DFT results

r²SCAN+U predicts that RbCrHfF7 [Amm2] has a largest atomic moment of 3.20 μB, a magnetisation of 0.00 T and a lead of parallel spins over the best other order of -9 meV per magnetic atom.

r²SCAN predicts that Al2ReO6 [P-31m] has a largest atomic moment of 0.52 μB, a magnetisation of 0.14 T, a size of the spin polarisation at Fermi level of 100 % and a lead of parallel spins over the best other order of 27 meV per magnetic atom.

r²SCAN+U predicts that Na4FeO2F3 [P2_1/m] (remark: the magnetic order is undecided) has a largest atomic moment of 3.95 μB, a magnetisation of 0.51 T and a lead of parallel spins over the best other order of 0.0 meV per magnetic atom.

r²SCAN predicts that GdHg2In5 [I4/mmm] has a largest atomic moment of 7.21 μB, a magnetisation of 0.00 T, a size of the spin polarisation at Fermi level of 0.0 % and a lead of parallel spins over the best other order of -16 meV per magnetic atom.

r²SCAN gives GdCo4ZnSi3 [P4/mmm] a largest atomic moment of 7.07 μB, a magnetisation of 0.00 T, a size of the spin polarisation at Fermi level of 0.0 % and a lead of parallel spins over the best other order of -13 meV per magnetic atom.

GGA-PBE predicts that Ce2AlSi3 [Imm2] has a largest atomic moment of 0.48 μB, a magnetisation of 0.00 T, a size of the spin polarisation at Fermi level of 0.0 % and a lead of parallel spins over the best other order of -1 meV per magnetic atom.

r²SCAN predicts that Cu2MnGeS4 [Pmn21] has a largest atomic moment of 4.16 μB, a magnetisation of 0.00 T and a lead of parallel spins over the best other order of -7 meV per magnetic atom. Experiment gives it an ordered moment of 4.3 μB (for Mn, neutron diffraction).

r²SCAN+U gives cryolite-type Na3TiF6 (remark: the magnetic order is undecided) a largest atomic moment of 0.72 μB, a magnetisation of 0.09 T and a lead of parallel spins over the best other order of 0.0 meV per magnetic atom.